{"formula": "wurtzite AlSb", "sg": "P63mc", "xc": "PET-OMat-S (machine-learned potential)", "volume [Å³/atom]": 30.2, "observed": "AlSb (F-43m): volume 28.86 Å³/atom (diffraction)"}
{"formula": "antiperovskite InNSc3", "xc": "DFT-r2SCAN", "volume [Å³/atom]": 17.7, "observed": "volume 17.60 Å³/atom (diffraction)"}
{"formula": "LiNbO3-type MgO3Ti", "sg": "R3c, no. 161", "case": "+0.75% uniaxial strain parallel to [1-100]", "xc": "DFT-r2SCAN", "volume [Å³/atom]": 10.2, "observed": "unstrained MgO3Ti (R-3): volume 10.25 Å³/atom (diffraction)"}
{"formula": "Sn3S2Se4", "sg": "P-3m1", "case": "P-3m1 order with 33% unlike pairs", "xc": "MACE-MPA-0+D3(BJ) (machine-learned potential)", "volume [Å³/atom]": 24.7}
{"formula": "Ba2Cu3FeGa10", "sg": "Cm, no. 8", "case": "under 7.5 GPa", "xc": "DFT-PBEsol", "volume [Å³/atom]": 16.6}
{"formula": "Cl2I2K2Mg", "sg": "I4/mmm, no. 139", "xc": "DFT (LDA)", "volume [Å³/atom]": 29.2}
{"formula": "As3Ga5NP", "sg": "Cm, no. 8", "case": "under 2 GPa", "xc": "DFT-HSE06", "volume [Å³/atom]": 19.2}
{"formula": "Hf2NbS8Sn", "sg": "P2/m, no. 10", "case": "+2% uniaxial strain parallel to [001]", "xc": "HSE06+D3(BJ)", "volume [Å³/atom]": 20.8}
{"formula": "MoNi5Al4", "sg": "P4/mmm", "case": "+1.5% biaxial strain in the (001) plane", "xc": "AM05", "volume [Å³/atom]": 12.0}
{"formula": "Mg2Cd2SeTe3", "sg": "Amm2", "xc": "SOGGA", "volume [Å³/atom]": 31.7}
{"formula": "Y4PSe2S", "sg": "P2/m", "xc": "TPSS", "volume [Å³/atom]": 22.9}
{"formula": "Mo2Se", "sg": "P-3m1, no. 164", "xc": "rev-vdW-DF2", "volume [Å³/atom]": 16.5}
{"formula": "C2H6Cd", "sg": "P21/c, no. 14", "case": "under 2 GPa", "xc": "HSE06+D3", "volume [Å³/atom]": 9.2, "observed": "C2H6Cd (P21/c) at ambient pressure: volume 11.16 Å³/atom (150 K, diffraction)"}
{"formula": "CoCu6Pt", "sg": "P4/mmm, no. 123", "case": "+2.4% isotropic strain within the (001) plane", "xc": "PET-OMat-S (machine-learned potential)", "volume [Å³/atom]": 12.4}
{"formula": "AsSbSc2", "sg": "R-3m, no. 166", "case": "+1.5% isotropic strain within the (10-10) plane", "xc": "DFT-PBEsol", "volume [Å³/atom]": 22.4}
{"formula": "Cs2NaLi2Br5", "sg": "P1", "case": "-1.5% uniaxial strain along [100]", "xc": "PET-OMAD-S+D3(BJ) (machine-learned potential)", "volume [Å³/atom]": 29.5}